Benchmark for Pt8In2As (P4/mmm)

### Lattice constant a
| source | value | notes |
|---|---|---|
| PBE | 4.041 Å | calculated |
| r²SCAN | 4.009 Å | calculated |
| measured | 3.987 Å | powder diffraction |
| measured | 3.987 Å | tetragonal |

### Lattice constant c
| source | value | notes |
|---|---|---|
| PBE | 11.29 Å | calculated |
| r²SCAN | 11.2 Å | calculated |
| measured | 11.113 Å | powder diffraction |